La2Cu3As3 (P6322) by DFT-r2SCAN → cell volume per atom 23 Å3/atom
Ca3AuN (Pm-3m) by r²SCAN+rVV10 → cell volume per atom 22 Å3/atom [expt.: volume = 22.42 Å³/atom (diffraction)]
NiPrSi (I4_1md) by DFT-r2SCAN → cell volume per atom 20 Å3/atom
Pt6Bi2P (I4/mmm) by DFT-r2SCAN → cell volume per atom 18 Å3/atom